Formula & Symmetry & Case & lab value & Functional & Result \\
\hline
Sr3GeO & Pnma & -1.2% uniaxial strain along [010] & unstrained Sr3GeO (Pnma): volume = 25.73 Å³/atom (diffraction) & PET-OMat-S+D3(BJ) (machine-learned potential) & volume per atom 25 Å3/atom \\
Ti$_{2}$NbAl$_{5}$ & I4/mmm, no. 139 & under +6.75% shear between [100] and [001] & - & DFT-PBEsol & DOS near E$_{F}$ (about ±0.2 eV) 0.637 states/eV per atom; energy relative to the unstrained structure 24.92 meV atom⁻¹; shear stress 7.500 GPa \\